Computed values

With r²SCAN+rVV10, we obtain for a free-standing (110) film of 12 cation layers cut from monoclinic (P21/c) Hf0.5Zr0.5O2 (Hf and Zr in alternate planes, bare) (remark: not checked against measurements) an average cation Bader charge in cation layer 7 (counted from the surface with the higher vacuum level) of 2.66 e, an average cation Bader charge in cation layer 8 (counted from the surface with the higher vacuum level) of 2.66 e, an average cation Bader charge in cation layer 9 (counted from the surface with the higher vacuum level) of 2.66 e, an average cation Bader charge in cation layer 10 (counted from the surface with the higher vacuum level) of 2.66 e, an average cation Bader charge in cation layer 11 (counted from the surface with the higher vacuum level) of 2.64 e and an average cation Bader charge in cation layer 12 (counted from the surface with the higher vacuum level) of 2.58 e.
With HSE06-D3(BJ)//r²SCAN+rVV10, we obtain for the reaction O-GaEt2* + H2O → O-GaEt(OH)* + C2H6 (co-reactant's ligand exchange; following O-H* + GaEt3 → O-GaEt2* + C2H6; the grafted Ga is bonded to two O of the surface) on non-crystalline InGaZnO4 with 6.9 surface OH per nm² (surface supercell of 1.16 nm²) (remark: r2SCAN+rVV10 missed its lab check on barriers; a lower path may exist; one patch of a glass that a learned potential made) an ETS − E(separated reactants) of 0.55 eV and an Ea,rev (from adsorbed products) of 1.62 eV.
With HSE06 ΔSCF on r²SCAN geometries, we obtain for a Zn atom (neighbours O at 1.86, 1.87 and 1.89 Å; nearest metal Zn at 3.18 Å; 2.5 Å from the defect) at interstitial H (charge +1; as a hydroxyl; nearest metals Zn at 2.5 Å, In at 2.6 Å, In at 2.7 Å, In at 2.9 Å and In at 3.2 Å) in amorphous In-Ga-Zn-O (In:Ga:Zn = 2:1:1) (remark: not checked against measurements; a learned potential made the glass; without the cell's charged background, about 0.2 eV higher per unit of positive charge) a Zn 2p core-level binding energy shift relative to the Zn average in the defect-free film of 0.11 eV.
Calculations on a H interstitial (H_i) in low quartz (silicon dioxide) (q = -1, point group C1) with r2SCAN meta-GGA yield a H-Si bond distance at the defect site of 1.512 Å and a net μ_spin of 0 Bohr magnetons.
Calculations on an isolated neutral Ni–Xe atom pair (most stable electronic state found) with scalar-relativistic r²SCAN yield an energy of the highest occupied orbital at an internuclear distance of 1.3 Å of -6.18 eV, an energy of the highest occupied orbital at an internuclear distance of 1.4 Å of -5.69 eV, an energy of the highest occupied orbital at an internuclear distance of 1.5 Å of -5.30 eV, an energy of the highest occupied orbital at an internuclear distance of 1.6 Å of -4.74 eV, an energy of the highest occupied orbital at an internuclear distance of 1.8 Å of -3.85 eV and an energy of the highest occupied orbital at an internuclear distance of 2 Å of -3.29 eV.
Calculations on a H–C defect pair (H_i–C_O) in β-gallium(III) oxide [C2/m, No. 12] (charge +1, at a 3-fold site of O, C1 symmetry, local vibrational mode: the 3rd highest of 4, a bend or wag of H across its bond to O) with r2SCAN meta-GGA yield a fraction of the mode's kinetic energy localized on the defect's H atom of 0.96 and a modal KE fraction (O neighbour, 1.04 Å from defect H) of 0.02.
With ωB97M-V//ωB97X-D3(BJ), we obtain for the gas-phase ion-pair formation e⁻ + MeCpH → C5H5⁺ (SMILES [C]1=CC=CC1) + CH3⁻ + e⁻ (parent molecule: 1-methylcyclopentadiene) (remark: not checked against measurements; a ground state's spin is unsure) a 0 K thermochemical threshold energy of 12.80 eV.
Calculations on C_i at the interstitial-type Frank partial in silicon [Fd-3m, No. 227] (Burgers vector 1/3⟨111⟩, line along ⟨110⟩, fault plane (111), core structure: 5/7 ring, with every atom fourfold, one defect per 15.4 Å of line) with r2SCAN meta-GGA yield a nearest-neighbour distance of C in the bulk, charge state 0 of 1.73 Å, a Löwdin partial charge of C in the bulk for the 0 charge state of -1.02 e and a relaxation volume Ω_rel in the bulk for charge state 0 of 7.9 Å³.
With RPBE//rev-vdW-DF2, we obtain for CH3CO(ads) on Ir(111) (remark: the same calculation in rev-vdW-DF2 missed its lab check) a ΔEf (vs. CH4(g), H2O(g), H2(g)) of 2.22 eV.
With r²SCAN+rVV10, we obtain for the reaction PH2(tBu) → C4H10P* + H* (by P-H scission, with the H going to the surface's O; PH2(tBu) = (tert-butyl)phosphine) on amorphous HfO2 with 6.7 OH per nm² (1.19 nm² cell) (remark: not checked against measurements; one patch of a glass that a learned potential made; other bonds change too) a ΔE_rxn (separated reactants → adsorbed products, surface annealed) of -0.20 eV.
Calculations on Al-terminated NiAl(100) with one Ni atom 1.4 Å below the surface replaced by Cl with rev-vdW-DF2 (remark: metastable, as the impurity lies over 1 eV lower away from the site) yield a Cl z-coordinate relative to the top atoms of the clean slab (positive towards vacuum) of -1.50 Å, a distance of Cl from the ideal lattice position of 0.15 Å, a Cl–Al nearest-neighbour distance of 2.54 Å, a Cl–Ni nearest-neighbour distance of 2.83 Å, a QTAIM charge of Cl of -1.19 e and a maximal displacement magnitude among host atoms of 0.28 Å.
With DFT (PBEsol), we obtain for Sc-doped tetragonal (P42/nmc) ZrO2 with Sc on 6.25% of cation sites and compensating vacancies on 1.56% of O sites (epitaxially strained to the (001) plane of the polar phase at 0% biaxial strain, in its own lowest-energy orientation, single Zr30Sc2O63 SQS) (remark: the same calculation in r2SCAN+rVV10 missed its lab check) an energy relative to the polar orthorhombic Pca2_1 film of 19.3 meV per formula unit.
With RPBE on r²SCAN+rVV10 geometries, we obtain for a shorted MIM structure with ruthenium-terminated RuAl(001) plates and a (001)-oriented P4mm KNbO3 insulator (monodomain ferroelectric of 17 cation planes with NbO2 terminations, CsCl-type RuAl epitaxially strained to it, atomically sharp interfaces) (remark: the same calculation in r2SCAN+rVV10 missed its lab check; the electrode is strained by up to 5.8%; sensitive to the k-mesh; carriers spilled into the film in r2SCAN+rVV10, so barriers and fields reflect a pinned band edge, not the interface; includes any change in the interface's bonding) a ferroelectric modulation of the electron barrier height (polarisation away from minus towards the electrode) of 0.77 eV.
Calculations on a Zn atom (neighbours O at 1.98, 2.03, 2.03 and 2.09 Å; H at 1.85 Å; nearest metal Zn at 2.98 Å; 1.85 Å from the defect) at interstitial H (charge 0; as H on metal; nearest metals Zn at 1.9 Å, Zn at 2.8 Å, Zn at 3.0 Å, In at 3.0 Å and In at 3.1 Å) in amorphous indium zinc oxide with an atomic In:Zn ratio of 5:1 with LAK on r²SCAN geometries (remark: a learned potential made the glass; this form is never the stable one in HSE06) yield a l = 0 component of the spin population in the atom's PAW augmentation sphere of -0.010 electrons, a p contribution to the atom's net spin in its projector augmented-wave (PAW) sphere of 0.001 electrons and a spin-up minus spin-down d occupation in the atom's PAW sphere of 0.045 electrons.
With ωB97M-V//ωB97X-D3(BJ), we obtain for the gas-phase dissociation MoOCl4⁺ → MoCl4⁺ + O (remark: not checked against measurements) an energy of dissociation at 0 K of 3.12 eV.
Calculations on a vacancy–Si defect pair (Va_N–Si_N) in beta-silicon nitride (N sites with 3 Si ligands, mean bond length 1.73 Å, and 3 Si ligands, mean bond length 1.74 Å, net spin moment 0 μB when the charge is +2 and 1 μB when it is +1, metastable geometry at charge +1) with DD-r²SCAN yield a ΔQ (+2/+1) of 2.07 amu^½ Å and a largest atomic displacement between the +2 and +1 charge states of 0.23 Å.
With rev-vdW-DF2, we obtain for B-Nb2O5 [C2/c] (remark: has imaginary modes) an average volume per atom of 12.1 Å^3/atom. As measured, it has a volume of 11.91 Å³/atom (diffraction).
Calculations on dual cation-doped m-Hf0.5Zr0.5O2 (P21/c) with Al on 6.25% and Ce on 3.12% of cation sites and charge-compensating vacancies on 1.56% of O sites (0 GPa, Zr15Hf14Al2CeO63 quasirandom supercell, single configuration) with r²SCAN+rVV10 (remark: not checked against measurements) yield a ΔE vs. Pca2_1 of -28.3 meV per formula unit.
Calculations on the cleavage of the Si-Cl bond in SiH3-Cl by aqueous F⁻ (3 extra explicit H2O, [etchant] = 1 M, associative pathway) with ωB97M-V/C-PCM//B3LYP-D4 (remark: this method missed its lab check; the change with temperature is unreliable; rough, as its top isn't a saddle) yield a log10 of the per-bond transition state theory rate in s⁻¹ at 80 °C in 1 M etchant of 7.0.
Calculations on splitting of CH3NH2* into co-products CH3* and NH2* on the (110) face of molybdenum with RPBE//rev-vdW-DF2 (remark: not checked against measurements) yield a ΔE_rxn (species adsorbed separately) of -0.91 eV.
With ωB97X-D3(BJ), we obtain for the gas-phase abstraction Rh(acac)(cod) + OH → Rh(CH3C(O)CHC(CH2)O)(cod) + H2O (acac: acetylacetonate, cod: 1,5-cyclooctadiene) a distance between the C and H atoms of the reacting bond in the first reactant of 1.10 Å, a C–H Mayer bond order in the first reactant (reacting bond) of 0.96, a Hirshfeld partial charge on the Rh atom of the first reactant of 0.34 e and a q_Hirshfeld(C) at the reaction site in the first reactant of -0.12 e.
With HSE06 (relaxed in HSE06), we obtain for interstitial H in amorphous Ga-Zn oxide (Ga:Zn = 1:5) (150-atom sample no. 2, Fermi level at the conduction band minimum, against ½H2) (remark: a learned potential made the glass; not checked against measurements) an E_f at the most stable site (q = +1) of -0.88 eV, a formation energy at the most stable site in charge state -1 (hydride only at charge -1) of -0.20 eV and a minimum E_form over sites (q = -1, hydroxyl next to 2 trapped electrons) of -0.08 eV.
With harmonic transition-state theory on optB88-vdW//rev-vdW-DF2, we obtain for the loss of one O atom from adsorbed RuO(C6H6) to the Ru(10-15) surface, leaving Ru(C6H6)* and O* (remark: the same calculation in rev-vdW-DF2 missed its lab check on barriers; the barrier may be too low, as DFT didn't follow the whole path) a log10 of the backward rate constant in site⁻¹ s⁻¹ at 300 °C and unit coverages of 5.5.
With HSE06 hybrid DFT, we obtain for W on Al's site in wurtzite AlN [P63mc] a ZPL position for electron capture by a center of charge +2 of 3.34 eV, a dFC (electron capture, initial charge state +2) of 0.84 eV, a mean phonon energy ħω for electron capture at q = +2 of 98 meV, a lower bound on the Huang–Rhys factor S for electron capture in charge state +2 of 8.5, a classical activation energy for non-radiative electron capture by a centre of charge +2 of 1.87 eV and a PL peak position for radiative electron capture by the +2 charge state of 2.50 eV.
Calculations on the aqueous cleavage of the In-O bond of In(OH)2(H2O)-OGa(OH)2(H2O) (a cluster model of an oxide of In, Ga, Zn or Sn, such as IGZO or ITO) by H3PO4 (3 additional explicit water molecules, 1 M etchant, pathway in which the metal first binds the incoming group) with ωB97M-V/C-PCM//B3LYP-D4 (remark: this method missed its lab check; includes the metal's uptake of water; the metal may hold too few waters; forms with a further bridge, which can be much lower, were left out) yield a relative Gibbs energy of the post-reaction complex (25 °C, separated reactants as zero) of -60.1 kJ/mol.
With transition-state theory on rev-vdW-DF2//r²SCAN+rVV10, we obtain for RuO4 adsorbed on a full inhibitor layer of isopropanol (bound by iPrOH → C3H7O* + ½ H2; 5.0 per nm²) on bare TiN(100) surface (supercell area of 1.78 nm²) (remark: not checked against measurements; with estimated vibrations) an Arrhenius E_des for intact molecular desorption at 250 °C of 3.76 eV, a log10(k_des/s⁻¹) for molecular desorption at 150 °C of -27.0, a log10(k_des/s⁻¹) for molecular desorption at 250 °C of -18.4 and a log10(k_des/s⁻¹) for molecular desorption at 350 °C of -12.6.
Calculations on a shorted capacitor of polar (Pca21) Hf0.5Zr0.5O2 (001) between Mo(110) electrodes (8 cation planes thick, ordered alloy, bcc Mo strained to fit the film, abrupt single-domain model, polarization counted from cubic fluorite, with 1/6 O added for each outermost cation at its top interface, polarized away from the top interface, at the interface that the polarization points toward) with r²SCAN+rVV10 (remark: not checked against measurements) yield a number of contacts from film O to electrode Mo, normalized by interface area of 11.4 per nm², a minimum distance between O in the film and Mo in the electrode of 2.12 Å, an average O(film)–Mo(electrode) contact distance of 2.18 Å, a number of contacts from film Zr to electrode Mo, normalized by interface area of 13.9 per nm², a minimum distance between Zr in the film and Mo in the electrode of 2.79 Å and an average Zr(film)–Mo(electrode) contact distance of 3.18 Å.
Calculations on anatase TiO2 co-doped with 1 Be substituting for Ti and 2 interstitial H per 16 formula units (most favorable arrangement found, P1 symmetry, no external stress, a ≤ b in the ideal anatase frame) with DFT-LDA (remark: not checked against measurements; includes local shifts around the defects) yield a site-averaged Ti polar displacement δa of 0.002 Å, a mean Ti polar displacement ⟨ub⟩ of 0.011 Å, a polar displacement parallel to c averaged over titanium sites of 0.007 Å and a P_ion (formal charges) of 7.5 μC cm⁻².
Calculations on the reaction CH3C(CH3)OH* → CH3C(CH3)O* + H* on W(110) with harmonic transition-state theory on rev-vdW-DF2 (remark: this method missed its lab check on barriers) yield a base-10 logarithm of the forward reaction rate constant in s⁻¹ at 200 °C of 8.7, a base-10 logarithm of the forward reaction rate constant in s⁻¹ at 300 °C of 9.5, a base-10 logarithm of the forward reaction rate constant in s⁻¹ at 400 °C of 10.0 and a log10 of the backward rate constant in site⁻¹ s⁻¹ at 300 °C and unit coverages of -3.4.
With rev-vdW-DF2//r²SCAN+rVV10, we obtain for the reaction Cu* + TMEDA(g) → Cu(TMEDA)* (TMEDA = tetramethylethylenediamine) at a top Cu atom (originally bonded to 4 Cl) on CuCl2 surface with (001) orientation (cell area 1.67 nm²) (remark: not checked against measurements; a lower magnetic state may exist; a state may be metastable; its electronic state is in doubt) a reaction energy of the ligand's uptake of -1.22 eV.
Calculations on few-layer MoSe2 (N = 6, stacking order AbA BcB AbA BcB AbA BcB) (registry given bottom first, anions in caps) with HSE06 on r²SCAN+rVV10 geometries (remark: not checked against measurements) yield a ⟨φ⟩_2 − ⟨φ⟩_1 (layer averages of the electrostatic potential at the atoms, numbered from the lowest layer) of -37.2 mV, a ⟨φ⟩_3 − ⟨φ⟩_2 (layer averages of the electrostatic potential at the atoms, numbered from the lowest layer) of 45.4 mV, a ⟨φ⟩_4 − ⟨φ⟩_3 (layer averages of the electrostatic potential at the atoms, numbered from the lowest layer) of -45.3 mV, a ⟨φ⟩_5 − ⟨φ⟩_4 (layer averages of the electrostatic potential at the atoms, numbered from the lowest layer) of 44.9 mV and a ⟨φ⟩_6 − ⟨φ⟩_5 (layer averages of the electrostatic potential at the atoms, numbered from the lowest layer) of -53.2 mV.
Calculations on gaseous Fe(O2CH)⁻ (quintet, anion of: (formato)iron) with ωB97X-D3(BJ) yield a ZPE of 0.611 eV, a lowest harmonic vibrational wavenumber of 57 cm⁻¹ and a maximum harmonic vibrational wavenumber of 2893 cm⁻¹.